First-principles data

Q: What does MACE-MPA-0 (machine-learned potential) give for ZnIn$_{4}$P$_{4}$S [R3m, rhombohedral]?
A: The energy of formation is -0.32 eV/atom.

Q: What does HISS give for Mg$_{4}$GeSe$_{3}$S$_{2}$ [Cm, monoclinic]?
A: The volume is 19.7 Å³/atom.

Task: estimate the GGA-PBEsol result for Zr4Ge2CN [P-3m1].
Answer: energy of formation -1.12 eV/atom

Q: What does r²SCAN give for Ti$_{2}$MoNi [P4/mmm, tetragonal]?
A: The density of states within about 0.2 eV of the Fermi level is 0.871 states/eV per atom and the mean Fermi velocity is 3.185 10⁵ m/s.

Task: estimate the r2SCAN+rVV10 result for NiAuCu$_{2}$ [R3m, rhombohedral].
Answer: energy of formation 0.14 eV/atom

Q: What does rVV10 give for Co$_{3}$NCl$_{2}$I [Pm, monoclinic] (remark: doubtful)?
A: The lowest optical phonon at the zone centre (negative if imaginary) is 38.20 cm⁻¹.

Task: estimate the PET-OMat-S (machine-learned potential) result for Ag2Sc2SSe3 [C2].
Answer: volume 27.2 Å³/atom

Q: What does r²SCAN give for NaFeS$_{3}$ [R-3, rhombohedral] (biaxial ε$_{∥}$ = +1%, (0001) plane)?
A: The strain normal to the (0001) plane is -0.940 %.

Task: estimate the vdW-DF2 result for SrPd$_{5}$ [P6/mmm, hexagonal].
Answer: volume 20.9 Å³/atom
Measurements on SrPd5 (P6/mmm) find a volume of 18.66 Å³/atom (diffraction).

Q: What does PET-OMAD-S (machine-learned potential) give for NaTlCu$_{2}$Te$_{2}$ [P-3m1, trigonal]?
A: The volume is 25.0 Å³/atom.

Task: estimate the SCAN result for ZrPtS$_{3}$Te [P3m1, trigonal] (remark: doubtful: it includes the strain energy of another functional's geometry).
Answer: energy of formation -0.93 eV/atom

Task: estimate the r²SCAN result for Pd5Zn [P-62m].
Answer: phonon-limited resistivity at 300 K 24.5 μΩ cm

Task: estimate the PET-OMat-S (machine-learned potential) result for TaNi [P4/nmm].
Answer: energy of formation -0.24 eV/atom

Task: estimate the HSE result for V$_{4}$C$_{2}$AsSe [P-6m2, hexagonal].
Answer: calculated band gap 0.00 eV

Task: estimate the GGA-PBEsol result for Mg2CdHgTe4 [P3m1] (-1% biaxial strain in the (0001) plane).
Answer: calculated smallest direct gap 0.590 eV

Q: What does SOGGA give for defect chalcopyrite cadmium aluminum selenide [I-4, tetragonal] (in the MgAl$_{2}$Se$_{4}$ lattice) (remark: without LO-TO splitting)?
A: The top optical phonon is 378 cm-1.

Task: estimate the MACE-MPA-0 (machine-learned potential) result for Cu$_{2}$HgSnS$_{2}$Se$_{2}$ [Fmm2, orthorhombic].
Answer: energy of formation -0.29 eV/atom

Task: estimate the GGA-PBEsol result for TiMoCN [R-3m, rhombohedral].
Answer: calculated band gap 0.00 eV

Task: estimate the r2SCAN+SOC result for Hf$_{2}$MoAu [P4/mmm, tetragonal].
Answer: energy of formation -0.41 eV/atom

Task: estimate the r²SCAN result for CuIn$_{3}$N$_{2}$S$_{2}$ [P-4m2, tetragonal].
Answer: lowest optical phonon at the zone centre (negative if imaginary) 62.53 cm⁻¹

Task: estimate the SevenNet-l3i5 (machine-learned potential) result for AgMnInS$_{3}$ [P1, triclinic] (biaxial ε$_{∥}$ = -1%, (001) plane).
Answer: highest zone-centre vibration of the computed cell 309.9 cm⁻¹, energy relative to the unstrained cell 1.135 meV/atom and mean in-plane stress, positive in tension -0.756 GPa

Q: What does r2SCAN+D4 give for SrCu$_{2}$O$_{2}$ [I4$_{1}$/amd, tetragonal] (-1% [001] uniaxial strain)?
A: The calculated band gap is 2.11 eV.
In experiments on unstrained SrCu2O2 (tetragonal, I41/amd), the optical gap is 3.3 eV (direct, approximate).

Q: What does vdW-DF give for BaCaV2Ni2Sb4 [C222]?
A: The density of states within about 0.4 eV of the Fermi level is 0.680 states/eV per atom, the spin polarisation near the Fermi level is 28.18 % and the largest spin moment on one atom is 1.817 μB.

Q: What does HSE12s give for Ni$_{2}$AuGa [P4/mmm, tetragonal] ((001) in-plane biaxial strain of +2.4%, no out-of-plane cell relaxation) (remark: without LO-TO splitting)?
A: The top optical phonon is 216 cm-1.